formula & space group & system & method & remark & highest optical phonon frequency at Γ [cm^-1] & experiment \\
\hline
tetragonal hafnium silicate & I41/amd, no. 141 & at p = 6 GPa & GGA-PBEsol & without LO-TO splitting & 1047 & HfSiO4 (I41/amd) at ambient pressure: highest zone-centre phonon = 1022 cm⁻¹ (powder, Raman spectroscopy) \\
trigonal GaAl2P3 & P3m1, no. 156 & - & GGA-PBEsol & without LO-TO splitting & 441 & - \\
AlB2-type tantalum diboride & P6/mmm, no. 191 & - & PET-MAD-S 1.6 (machine-learned potential) & without LO-TO splitting & 831 & - \\
CaF2-type nickel disilicide & - & at p = 8 GPa & GGA-PBE & without LO-TO splitting & 348 & - \\
tetragonal Co2ZrSi2 & I4/mmm, no. 139 & at p = 5 GPa & PET-OMAD-S (machine-learned potential) & without LO-TO splitting & 535 & - \\
hcp Re & P63/mmc & +2.4% biaxial strain in the (0001) plane, other dimensions held & r²SCAN & without LO-TO splitting & 100 & - \\
rock salt zirconium carbide & - & at p = 4 GPa & MACE-MPA-0 (machine-learned potential) & without LO-TO splitting & 372 & ZrC (Fm-3m) at ambient pressure: zone-centre TO phonon = 13 THz, or 434 cm⁻¹ (zone-centre optical mode, TO and LO not distinguished) \\
zincite (zinc oxide) & - & +2.25% strain applied along the [0001] axis & Tersoff (force field) & without LO-TO splitting & 655 & ZnO (P63mc): highest zone-centre phonon = 552 cm⁻¹ (the silent B1 mode, at 10 K, by inelastic neutron scattering, on a single crystal) \\
chalcopyrite lithium gallium telluride & I-42d, no. 122 & - & GGA-PBEsol & without LO-TO splitting & 321 & highest zone-centre phonon = 340 cm⁻¹ (Raman and infrared spectra) \\
Cr3Si-type trimolybdenum silicide & - & - & GGA-PBEsol & without LO-TO splitting & 340 & - \\
CsAu & Pm-3m & -2.4% uniaxial strain along [001] & GGA-PBEsol & without LO-TO splitting & 61 & - \\
hexagonal HfWTiC & P-6m2, no. 187 & - & GGA-PBEsol & without LO-TO splitting & 646 & - \\